First-principles data

8H-SiC by MACE-MPA-0 (machine-learned potential) (remark: without LO-TO splitting) → highest zone-center phonon frequency 873 cm⁻¹ [experimental value: SiC (3-layer polytype, F-43m): highest zone-centre phonon = 795 cm⁻¹ (Raman)]
Nb₄Si₃GeS₄ (#121) by rVV10 (remark: without LO-TO splitting) → highest zone-center phonon frequency 440 cm⁻¹
AgNCO (#63), ε_biax = +2% in the (100) plane by r2SCAN+D3(BJ) (remark: without LO-TO splitting) → highest zone-center phonon frequency 2182 cm⁻¹
Ru₄V₃Zr (#123) by GGA-PBEsol (remark: without LO-TO splitting) → highest zone-center phonon frequency 271 cm⁻¹
Cd2SiS4 (I-42m) by GGA-PBEsol (remark: without LO-TO splitting) → highest zone-center phonon frequency 524 cm⁻¹
Pt₂Ti₃Si (#123), using the Ti₃Pt₂Ga cell parameters by GGA-PBEsol (remark: without LO-TO splitting) → highest zone-center phonon frequency 336 cm⁻¹
Ba₂GeTe₄ (#11) by r²SCAN (remark: without LO-TO splitting) → highest zone-center phonon frequency 233 cm⁻¹
SiS2 (Pna21) by HSE (remark: without LO-TO splitting) → highest zone-center phonon frequency 582 cm⁻¹ [experimental value: SiS2 (bulk chain structure of edge-sharing tetrahedra, Ibam): highest zone-centre phonon = 630 cm⁻¹ (Raman)]
1T-TaS₂, uniaxial strain ∥ [112̄0]: +3.6% by HSE06+D3(BJ) (remark: without LO-TO splitting) → highest zone-center phonon frequency 394 cm⁻¹ [experimental value: unstrained TaS2 (2H, P63/mmc): highest zone-centre phonon = 404 cm⁻¹ (single crystal, 300 K, Raman spectroscopy)]
ordered Cd₀.₅Zn₀.₅Te (#25), ε_biax = +1% in the (001) plane by PET-OMat-S (machine-learned potential) (remark: without LO-TO splitting) → highest zone-center phonon frequency 177 cm⁻¹
NaBiZr2O6 (Imm2) by r2SCAN+D3(BJ)-ATM (remark: without LO-TO splitting) → highest zone-center phonon frequency 781 cm⁻¹
InAl2NP2 (I-4m2), +2.25% shear strain between [100] and [001] by r²SCAN (remark: without LO-TO splitting) → highest zone-center phonon frequency 498 cm⁻¹
CuAl2-type NiZr₂, uniaxial strain ∥ [110]: +2.25% by r²SCAN (remark: without LO-TO splitting) → highest zone-center phonon frequency 209 cm⁻¹
Ta2Mo2S7Se (P3m1) by rVV10 (remark: without LO-TO splitting) → highest zone-center phonon frequency 373 cm⁻¹
NiAs-type SnIr (#194) by PET-OMat-S (machine-learned potential) (remark: without LO-TO splitting) → highest zone-center phonon frequency 168 cm⁻¹
CdSnSe₂ (#115) by vdW-DF-C09 (remark: without LO-TO splitting) → highest zone-center phonon frequency 188 cm⁻¹
CaHOF (R3m), -0.8% biaxial strain in the (0001) plane by vdW-DF3-opt2 (remark: without LO-TO splitting) → highest zone-center phonon frequency 3491 cm⁻¹
ZnSrO₂ (#62) by HSE (remark: without LO-TO splitting) → highest zone-center phonon frequency 652 cm⁻¹
TaWGeSi₃ (#8) by PET-OMAD-S (machine-learned potential) (remark: without LO-TO splitting) → highest zone-center phonon frequency 374 cm⁻¹
AgLiTi₄ (#123) by GGA-PBEsol (remark: without LO-TO splitting) → highest zone-center phonon frequency 323 cm⁻¹
Zr2NiAg (Fm-3m) by GGA-PBEsol (remark: without LO-TO splitting) → highest zone-center phonon frequency 183 cm⁻¹
HfSn2Te6 (P-3m1), -1% biaxial strain in the (0001) plane by r2SCAN+D3(BJ) (remark: without LO-TO splitting) → highest zone-center phonon frequency 195 cm⁻¹
ScSr₂O₄ (#139) by HSE (remark: without LO-TO splitting) → highest zone-center phonon frequency 575 cm⁻¹
eta-Sn₄Au (#68), uniaxial strain ∥ [100]: +0.8% by PET-OMAD-S (machine-learned potential) (remark: without LO-TO splitting) → highest zone-center phonon frequency 138 cm⁻¹
ScGeIO6 (P312), on the lattice of ScPbIO6 by r²SCAN (remark: without LO-TO splitting) → highest zone-center phonon frequency 640 cm⁻¹
SnCu₂Au₂Sb (#107), +2% (001) biaxial strain, out-of-plane dimension fixed by r²SCAN (remark: without LO-TO splitting) → highest zone-center phonon frequency 164 cm⁻¹
ZnAgIn₂ (#6) by GGA-PBEsol (remark: without LO-TO splitting) → highest zone-center phonon frequency 173 cm⁻¹
Ti2NbSi2 (P4/mbm) by WC (remark: without LO-TO splitting) → highest zone-center phonon frequency 472 cm⁻¹
P2Se (P21/m), +0.75% biaxial strain in the (001) plane by rVV10 (remark: without LO-TO splitting) → highest zone-center phonon frequency 434 cm⁻¹
In₄As₂NP (#8), uniaxial strain ∥ [001]: +1% by GGA-PBEsol (remark: without LO-TO splitting) → highest zone-center phonon frequency 448 cm⁻¹
SnZnAg₂S₄ (#82) by PET-MAD-S 1.6 (machine-learned potential) (remark: without LO-TO splitting) → highest zone-center phonon frequency 324 cm⁻¹
Tl3TaSe4 (I-43m), on the lattice of Tl3TaS4 by PET-OMat-S (machine-learned potential) (remark: without LO-TO splitting) → highest zone-center phonon frequency 267 cm⁻¹